C2H8Mn2N2Se2 (Pbca): calculated and measured properties

Volume. Calculations give 11.9 Å³/atom with r2SCAN+rVV10. Experiment gives 12.29 Å³/atom (293 K, diffraction).